First-principles data

1. cubic VPt₃ (Pm-3m): r²SCAN net magnetization 0.34 μB/atom; vs experiment: saturation moment per atom = 0.025 μB (4.2 K, high-field magnetization to 150 kOe)
2. monoclinic ordered HgS₀.₂₅Se₀.₇₅ (Cm): PET-MAD-S 1.6 (machine-learned potential) lowest Γ-point phonon frequency excluding acoustic modes (imaginary reported as negative) 19.39 cm^-1
3. half-Heusler LuPtBi: r²SCAN N(E) within ~0.2 eV of E_F 0.046 states/eV per atom
4. tetragonal Pb₂NbSnO₆ (P4/mmm), under 2.5 GPa: PET-OMat-S (machine-learned potential) mean atomic volume 13.9 Å3/atom